First-principles data

Crystal & Space group & experiment & Theory & Volume [Å3/atom] \\
\hline
scheelite-type CaZnF$_{4}$ & - & volume 13.00 Å³/atom (diffraction) & PBEsol & 13 \\
BeSnP2 & I-42d & - & r2SCAN & 20 \\
Ga$_{2}$SiO$_{5}$ & P-1 & - & r2SCAN & 10 \\
Y2Sc2Hg2O & I4/mmm & - & r2SCAN & 21 \\
thulium iridium boride (TmIr$_{3}$B$_{2}$) & P6/mmm & - & r2SCAN & 13 \\
copper molybdenum oxide (Cu$_{6}$MoO$_{8}$) & Pm-3 & - & r2SCAN & 11 \\
tin silicide (SnSi$_{3}$) & Pm-3m & - & r2SCAN & 18 \\
scandium rhodium boride (Sc$_{2}$RhB$_{6}$) & Pbam & - & r2SCAN & 10 \\